We ran rev-vdW-DF2 on the overall reaction MoI4(g) + 12 SiHCl3(g) = MoSi2(s) + 6 SiCl4(g) + 4 SiCl3I(g) + 6 H2(g) (remark: this method missed its lab check, putting depositions too far uphill) and found that its electronic reaction energy is -2.78 eV, its reaction free energy with each gas at 1 bar (200 °C) is -3.68 eV, its reaction free energy with each gas at 1 bar (300 °C) is -3.82 eV and its reaction free energy with each gas at 1 bar (400 °C) is -3.96 eV.
We ran HSE06 on Si on Al's site near the interface of Al2O3 on Si(001) (7.1 Å into the amorphous Al2O3 from interface 2, the lower (001) face of Si against Al2O3, at a site bonded to 5 O) (remark: one site in one model; shallow levels aren't counted; includes a wider rearrangement of the stack) and found that its stable charge across the gap of Si is 1 e.
We ran r²SCAN on substitutional aluminum on the lanthanum site paired with substitutional yttrium on the lanthanum site in hexagonal La2O3 (No. 164) (in the q = 0 charge state) (remark: such values missed their lab check, which had only other elements) and found that its initial-state La 3d binding-energy shift from the perfect crystal (one atom 3.2 Å from the defect's centre) is 0.12 eV, its initial-state La 3d binding-energy shift from the perfect crystal (one atom 3.3 Å from the defect's centre) is 0.05 eV, its initial-state La 3d binding-energy shift from the perfect crystal (one atom 4.4 Å from the defect's centre) is 0.20 eV, its initial-state La 3d binding-energy shift from the perfect crystal (one atom 4.5 Å from the defect's centre) is 0.16 eV, its initial-state La 3d binding-energy shift from the perfect crystal (one atom 5.0 Å from the defect's centre) is -0.19 eV and its initial-state La 3d binding-energy shift from the perfect crystal (one atom 5.3 Å from the defect's centre) is 0.18 eV.
When the reaction SiH4* → SiH3* + H* on Co/Si-terminated CoSi(100) precovered with 2.6 acac per nm² (1.56 nm² cell, acac: acetylacetonate) is calculated with harmonic transition-state theory on r2SCAN+rVV10//rev-vdW-DF2 (remark: the same calculation in rev-vdW-DF2 missed its lab check on clean surfaces' barriers; the barrier may be too high, as the path starts above the reactants' lowest state; any barrier to entering the layer is left out; the slab's lower magnetic state isn't used), the log10 of the reaction probability per collision from the gas (300 °C, if the layer doesn't block it) is 0.0.
We ran GGA-PBEsol on the band of the antisymmetric Si-N stretch of NH bonded to two Si (2 modes per cell) at the reacting site before the step N-H* + HfBr4 → N-HfBr3* + HBr on β-phase Si3N4 (0001) surface with areal densities of 6.0 NH2/nm² and 6.0 NH/nm² (in-plane cell area of 1.5 nm²) and found that its mean length of the stretching bonds is 1.718 Å.
We ran HSE06 on the Si_2O≡Si• dangling bond with added OH, near the HfSiO4/Si(001) interface (depth 0.7 Å in the Si, upper (001) face against HfSiO4, interface 1) (remark: one site in one model) and found that its net spin moment (charge state 0) is 0.00 μB.
When Rh(EtCp)(chd) adsorbed on Rh(111) precovered with 5.7 NH per nm² (1.57 nm² cell, chd: 1,3-cyclohexadiene) is calculated with optB88-vdW//rev-vdW-DF2 (remark: the same calculation in rev-vdW-DF2 missed its lab check on clean surfaces; it binds differently on the clean surface), the change in adsorption energy from the clean surface (positive if weaker) is 0.30 eV.
When solid Ga(C19H36N3)Cl2 (C19H36N3 has SMILES CC(C)N(C(=NC1CCCCC1)[N-]C1CCCCC1)C(C)C) (molecular crystal, C2/c symmetry, primitive-cell Z = 2, hypothetical structure with the Al analogue as template) is calculated with r2SCAN+rVV10//rev-vdW-DF2 (remark: the same calculation in rev-vdW-DF2 missed its lab check on differences between like compounds), the static sublimation energy (no vibrations) is 162.5 kJ/mol and the sublimation enthalpy at 298 K (estimated as the static energy minus 2RT) is 157.6 kJ/mol.
We ran LAK on r2SCAN geometries on an O atom (bonded to 2 In and 2 Ga; 3.06 Å from the defect) at interstitial H (charge +1; as a hydroxyl; nearest metals Ga at 2.4 Å, In at 2.6 Å, Ga at 2.7 Å, Ga at 3.1 Å and Ga at 3.2 Å) in amorphous InGaZnO_x (In/Ga/Zn molar ratio 3/2/1) (remark: such values missed their lab check; a learned potential made the glass; includes a lasting rearrangement of the glass) and found that its quadrupole coupling C_Q of ¹⁷O is 2.32 MHz.
We ran HSE06 on r2SCAN geometries on a Ga atom (neighbours O at 1.83, 1.84, 1.86 and 1.95 Å; nearest metal Zn at 2.77 Å; 4.62 Å from the defect) at an O vacancy holding one H (charge 0; as H on metal; the missing O was bonded to 1 Ga and 2 Zn; nearest metals Ga at 1.7 Å, Zn at 2.0 Å, Zn at 2.1 Å, Ga at 2.9 Å and Zn at 3.3 Å) in amorphous Ga-Zn oxide (Ga:Zn = 1:1) (remark: not checked against measurements; a learned potential made the glass; it may ionize in a larger cell; this method's Ga and In couplings were 30 to 70% too small in two measured radicals; the isotropic part lacks core polarization; this form is never the stable one in HSE06) and found that its isotropic ⁶⁹Ga hyperfine coupling is 80.7 MHz, its principal ⁶⁹Ga hyperfine value (smallest in size) is 78.8 MHz, its principal ⁶⁹Ga hyperfine value (middle in size) is 79.0 MHz and its principal ⁶⁹Ga hyperfine value (largest in size) is 84.2 MHz.
We ran harmonic transition-state theory on rev-vdW-DF2 on the reaction SiBrI2* → SiI2* + Br* on Sc/Si-terminated ScSi(010) (axes c < a < b) (remark: this method missed its lab check on barriers; the saddle is mainly another motion than the bond's breaking; a reactant or product has no intact minimum; further bonds break past the saddle) and found that its log10 of the forward rate constant in s⁻¹ (200 °C) is 12.2, its log10 of the forward rate constant in s⁻¹ (300 °C) is 12.2 and its log10 of the forward rate constant in s⁻¹ (400 °C) is 12.2.
We ran r2SCAN on HSE06 geometries on substitutional cadmium on the gallium site paired with substitutional phosphorus on the nitrogen site in hexagonal GaN (charge 0, spin 1/2, about Cs symmetry, nucleus: Ga with 4 N at 1.93 to 1.95 Å, 4.91 Å from the atom with the most spin, mean of 2 alike) (remark: the isotropic part lacks core polarization; in a test radical the isotropic part was over 25% off the all-electron value) and found that its isotropic ⁶⁹Ga hyperfine coupling a is 8.77 MHz and its axial ⁶⁹Ga hyperfine coupling b (A∥ = a + 2b) is 2.33 MHz.
When HfF3* dissociation to HfF2* + F* over Si-terminated HfSi(210) (lattice constants b < c < a) is calculated with rev-vdW-DF2 (remark: this method missed its lab check), the activation barrier from the adsorbed reactant is 1.20 eV.
We ran r²SCAN on V_Ga near the interface of SiO2 with the (1-100) face of GaN (1.5 Å from interface 2 on the GaN side, site with 4 N neighbors) (remark: one site in one model; not converged with the cell's size; the same calculation in HSE06 missed its lab check) and found that its effective correlation energy U (charge -2) is 0.85 eV.
We ran RPBE on CaNiIn4 (Cmcm) and found that its lattice constant a is 4.5092 Å, its lattice constant b is 17.0553 Å and its lattice constant c is 7.5333 Å. Measurements on it find a = 4.401, b = 16.549, c = 7.294 Å (diffraction, on the paper's own axes).
When substitutional tellurium on the phosphorus site paired with a vacant gallium site in zincblende GaP (energetically preferred configuration in each charge state) is calculated with HSE06 (remark: the spin is unsure; not checked against measurements), the transition level above the valence band top at a hydrostatic volume change of -1.5% (0/-1) is 0.532 eV, the transition level above the valence band top at a hydrostatic volume change of +1.5% (0/-1) is 0.581 eV, the transition level above the valence band top at +2% biaxial strain in the (001) plane in the most favourable orientation (0/-1) is 0.500 eV, the transition level above the valence band top at -1% strain under uniaxial stress along [110] in the most favourable orientation (0/-1) is 0.472 eV and the transition level above the valence band top at +1% strain under uniaxial stress along [110] in the most favourable orientation (0/-1) is 0.527 eV.